Simulation summary

PBE predicts that Al3 Cu3 Ni2 (P6̄m2, #187) has an a-axis lattice constant of 4.050 Å, a length of lattice vector c of 7.501 Å, a crystallographic density D_x of 6.063 g/cm3 and an average nearest-neighbor distance of 2.397 Å.
PBEsol gives Fe1 Ge1 Mn1 (P6₃/mmc, #194) an a-axis lattice constant of 4.054 Å, a length of lattice vector c of 4.970 Å, a crystallographic density D_x of 8.610 g/cm3, an average nearest-neighbor distance of 2.389 Å, a minimum first-shell coordination distance d_min of Mn of 2.485 Å and a longest Mn bond length in the first coordination shell of 2.650 Å. As measured, it has a = 4.104, c = 5.223 Å (MnGeNi type, hexagonal).
PBEsol gives MgO (P42/mnm) an a-axis lattice constant of 5.506 Å, a length of lattice vector c of 3.275 Å, a crystallographic density D_x of 2.697 g/cm3, an average nearest-neighbor distance of 1.954 Å and a minimum Mg–neighbor distance d_min of 1.954 Å. Experiment gives MgO (magnesia, Fm-3m) a density of 3.58 g/cm³.
PBEsol gives SiGe2N4 (I-42d) (-0.5% biaxial strain in the (001) plane) an a-axis lattice constant of 6.697 Å, a length of lattice vector c of 6.650 Å, a crystallographic density D_x of 5.108 g/cm3, an average nearest-neighbor distance of 1.772 Å, a minimum first-shell coordination distance d_min of N of 1.742 Å and a longest N bond length in the first coordination shell of 1.846 Å.
PBEsol gives Hg5S3SeTe (R3m) (-4.5% biaxial strain in the (0001) plane) an a-axis lattice constant of 4.089 Å, a length of lattice vector c of 55.01 Å, a crystallographic density D_x of 8.166 g/cm3, an average nearest-neighbor distance of 2.549 Å, a minimum first-shell coordination distance d_min of Hg of 2.488 Å and a longest Hg bond length in the first coordination shell of 2.781 Å.
PBEsol gives Mg3Zn5O8 (Cm) an a-axis lattice constant of 11.76 Å, a unit cell dimension b of 3.261 Å, a length of lattice vector c of 11.27 Å, a crystallographic density D_x of 4.620 g/cm3, an average nearest-neighbor distance of 1.971 Å and an angle between the a and c axes of the conventional cell of 118.6 °.
PBEsol predicts that Al1 As2 Ga3 N2 (Cmm2, #35) ((001)-plane biaxial strain: +1%) has an a-axis lattice constant of 7.184 Å, a unit cell dimension b of 7.261 Å, a length of lattice vector c of 5.013 Å, a crystallographic density D_x of 5.258 g/cm3, an average nearest-neighbor distance of 2.107 Å and a minimum first-shell coordination distance d_min of N of 1.964 Å.
PBE+U gives Gd6 Pd13 Zn4 (Im3̄m, #229) an a-axis lattice constant of 9.595 Å.
LDA gives Mn1 O6 Sr2 Ti1 (P4/mmm, #123) (remark: not the ground state) an a-axis lattice constant of 3.815 Å, a length of lattice vector c of 7.567 Å, a crystallographic density D_x of 5.639 g/cm3 and an average nearest-neighbor distance of 2.038 Å.
PBE+D3(BJ) predicts that Nb1 Se2 Te2 W1 (P3m1, #156) has an a-axis lattice constant of 3.450 Å, a length of lattice vector c of 13.07 Å, a crystallographic density D_x of 8.498 g/cm3 and an average nearest-neighbor distance of 2.627 Å.
PBE gives Ca1 O6 Pb1 Ti2 (P4mm, #99) (uniaxial [110] strain of +0.75%) an a-axis lattice constant of 5.396 Å, a length of lattice vector c of 4.609 Å, a crystallographic density D_x of 5.433 g/cm3, an average nearest-neighbor distance of 1.977 Å, a minimum first-shell coordination distance d_min of Pb of 2.488 Å and a longest Pb bond length in the first coordination shell of 2.804 Å.
PBEsol gives Al9 Nb3 Ti4 (P4/mmm, #123) ((001)-plane biaxial strain: -2%) an a-axis lattice constant of 5.487 Å, a length of lattice vector c of 8.284 Å, a crystallographic density D_x of 4.748 g/cm3, an average nearest-neighbor distance of 2.740 Å, a minimum first-shell coordination distance d_min of Ti of 2.743 Å and a longest Ti bond length in the first coordination shell of 2.840 Å. In the lab, unstrained Al9 Nb3 Ti4 (P4/mmm) shows a = 5.607, c = 8.27 Å (X-ray diffraction).
PBEsol predicts that full-Heusler MnPd₂Sb has an a-axis lattice constant of 6.367 Å, a crystallographic density D_x of 10.03 g/cm3, an average nearest-neighbor distance of 2.757 Å, a minimum first-shell coordination distance d_min of Mn of 2.757 Å and a longest Mn bond length in the first coordination shell of 2.757 Å. Experiment gives it a = 6.419 Å (L21, 298 K).
r2SCAN predicts that Ir1 Te2 (C2/m, #12) ((001)-plane biaxial strain: +2%) has an a-axis lattice constant of 20.46 Å, a unit cell dimension b of 4.110 Å, a length of lattice vector c of 5.285 Å, a crystallographic density D_x of 10.03 g/cm3, an average nearest-neighbor distance of 2.666 Å and a minimum first-shell coordination distance d_min of Te of 2.644 Å. Measurements on Ir1 Te2 (C2/m) find a = 19.945, b = 3.996, c = 5.313 Å (powder XRD, on the paper's own axes). Measurements on unstrained Ir1 Te2 (P-3m1) find a density of 10.3 g/cm³ (X-ray density).
r2SCAN gives Ga1 In2 P1 Sb2 (I4̄m2, #119) (uniaxial [001] strain of +2%) an a-axis lattice constant of 4.353 Å, a length of lattice vector c of 18.99 Å, a crystallographic density D_x of 5.295 g/cm3, an average nearest-neighbor distance of 2.637 Å, a minimum first-shell coordination distance d_min of Sb of 2.663 Å and a longest Sb bond length in the first coordination shell of 2.806 Å.
PBE gives Co1 Rh2 Zn5 (P1̄, #2) an a-axis lattice constant of 4.943 Å, a unit cell dimension b of 6.506 Å and a length of lattice vector c of 7.732 Å.
r2SCAN gives Br2 C1 O3 Pb2 (P4/mbm, #127) an a-axis lattice constant of 8.367 Å, a length of lattice vector c of 9.148 Å, a crystallographic density D_x of 6.578 g/cm3, an average nearest-neighbor distance of 2.029 Å, a minimum first-shell coordination distance d_min of Br of 3.143 Å and a longest Br bond length in the first coordination shell of 4.017 Å. Experiment gives it a = 8.354, c = 9.074 Å (phosgenite type). Experiment gives Br2 C1 O3 Pb2 (phase not stated) a density of 6.55 g/cm³ (single crystal, 288 K, synthetic tetragonal crystals, specific gravity).
PBEsol gives C2 Si1 W1 (P3m1, #156) ((0001)-plane biaxial strain: +2.25%) an a-axis lattice constant of 3.159 Å, a length of lattice vector c of 5.524 Å, a crystallographic density D_x of 8.207 g/cm3, an average nearest-neighbor distance of 1.951 Å, a minimum first-shell coordination distance d_min of C of 1.911 Å and a longest C bond length in the first coordination shell of 2.095 Å.
PBE+D3(BJ) predicts that Ga6 In2 Se7 Te1 (P3m1, #156) has an a-axis lattice constant of 3.873 Å, a length of lattice vector c of 32.40 Å, a crystallographic density D_x of 5.239 g/cm3, an average nearest-neighbor distance of 2.528 Å, a minimum first-shell coordination distance d_min of In of 2.621 Å and a longest In bond length in the first coordination shell of 2.627 Å.
PBE predicts that Cu5 Ni3 (P2/m, #10) has an a-axis lattice constant of 4.385 Å, a unit cell dimension b of 2.524 Å, a length of lattice vector c of 8.393 Å, a crystallographic density D_x of 8.961 g/cm3, an average nearest-neighbor distance of 2.514 Å and an angle between the a and c axes of the conventional cell of 100.0 °.
PBE predicts that a two-dimensional structure of Cl3 Y1 has an a-axis lattice constant of 6.949 Å, an average nearest-neighbor distance of 2.653 Å and a vertical height h between the lowest and highest atoms of 2.994 Å.
PBEsol predicts that Co2 Cu1 Ru1 (C2/m, #12) (remark: not the ground state) has an a-axis lattice constant of 8.344 Å, a unit cell dimension b of 2.529 Å, a length of lattice vector c of 4.384 Å, a crystallographic density D_x of 10.29 g/cm3, an average nearest-neighbor distance of 2.505 Å and an angle between the a and c axes of the conventional cell of 99.72 °.
PBE predicts that O6 Pb2 Ti1 Zr1 (Amm2, #38) has an a-axis lattice constant of 4.027 Å, a unit cell dimension b of 8.028 Å, a crystallographic density D_x of 7.515 g/cm3 and an average nearest-neighbor distance of 2.039 Å.
PBEsol gives C1 La1 Lu1 O1 (R3m, #160) (uniaxial [0001] strain of +3%) an a-axis lattice constant of 3.526 Å, a length of lattice vector c of 18.13 Å, a crystallographic density D_x of 8.724 g/cm3, an average nearest-neighbor distance of 2.438 Å, a minimum first-shell coordination distance d_min of C of 2.480 Å and a longest C bond length in the first coordination shell of 2.506 Å.